DFT results

At the PET-OMat-S (machine-learned potential) level, NaMgNdHg in F-43m (remark: not the ground state) shows an atomic volume of 26.7 Å³/atom. According to rigid-ion Morse (force field), anatase-type SnO2 in I41/amd (ε_biax = -4.5% in the (100) plane) has an atomic volume of 12.3 Å³/atom. Measurements on unstrained SnO2 (P42/mnm) find a volume of 11.97 Å³/atom (diffraction). At the SevenNet-l3i5 (machine-learned potential) level, ScAlN2 in P3m1 shows an atomic volume of 12.6 Å³/atom. According to MACE-MPA-0 (machine-learned potential), Ta3Nb2N5 in Amm2 has an atomic volume of 10.9 Å³/atom. According to MACE-MPA-0 (machine-learned potential), AuAgCd2 in Fm-3m has an atomic volume of 19.3 Å³/atom. Experiment gives AuAgCd2 (Fm-3m) a volume of 18.35 Å³/atom (diffraction). At the EAM (force field) level, Pd3Ni in C2/c shows an atomic volume of 14.0 Å³/atom. At the PBE level, Ge4Si in C2/m (ε_biax = -1.6% in the (100) plane) shows an atomic volume of 22.6 Å³/atom. At the LDA level, MgLi2 in Fd-3m (-1% biaxial strain in the (001) plane) shows an atomic volume of 18.2 Å³/atom. At the MACE-MPA-0+D3(BJ) (machine-learned potential) level, ZrPtS4 in P2/m shows an atomic volume of 20.3 Å³/atom. According to PET-MAD-S 1.6 (machine-learned potential), Ge3Si3N8 in Cc has an atomic volume of 11.4 Å³/atom. At the PBEsol level, HgBi2 in Fmmm shows an atomic volume of 29.4 Å³/atom. According to LAK, HgS in P3121 has an atomic volume of 23.4 Å³/atom. In the lab, it shows a volume of 23.55 Å³/atom (diffraction). According to CHGNet 0.3.0 (machine-learned potential), TiNbGe4 in F222 (ε_biax = -1.5% in the (001) plane) has an atomic volume of 16.1 Å³/atom. At the SevenNet-l3i5 (machine-learned potential) level, LaAuSn in P63mc shows an atomic volume of 26.6 Å³/atom. At the PBE+U level, Cu2V4O11 in C2/m shows an atomic volume of 11.6 Å³/atom. According to PET-OMat-S (machine-learned potential), Cs2SiP2 in Ibam (under uniaxial strain of -1% in the [010] direction) has an atomic volume of 34.3 Å³/atom. In experiments on unstrained Cs2SiP2 (Ibam), the volume is 32.66 Å³/atom (diffraction). At the rigid-ion Morse (force field) level, MgZnO2 in R-3m (ε_biax = -1.2% in the (0001) plane) shows an atomic volume of 9.1 Å³/atom. According to PBEsol, rock-salt PbSe in Fm-3m (+1% biaxial strain in the (111) plane) has an atomic volume of 28.7 Å³/atom. As measured, unstrained PbSe (Fm-3m) has a volume of 28.45 Å³/atom (120 K, diffraction). According to PBEsol, ScInN2 in R-3m (under 4 GPa pressure) has an atomic volume of 11.6 Å³/atom. According to SevenNet-l3i5 (machine-learned potential), B1 ZnO (ε_biax = -2% in the (111) plane) has an atomic volume of 10.0 Å³/atom. When unstrained ZnO (P63mc) is measured, the volume is 11.90 Å³/atom (298 K, diffraction). At the PBEsol level, SrSi2 in P4132 shows an atomic volume of 22.8 Å³/atom. When SrSi2 (P4132) is measured, the volume is 23.26 Å³/atom (diffraction). At the PBE level, CsBiO2 in C2/c shows an atomic volume of 26.3 Å³/atom. At the PET-OMat-S (machine-learned potential) level, PtCuAl3 in I4mm shows an atomic volume of 14.5 Å³/atom. According to PBE, Sc3Al2N5 in R-3m (ε_biax = -4.5% in the (0001) plane) has an atomic volume of 9.5 Å³/atom.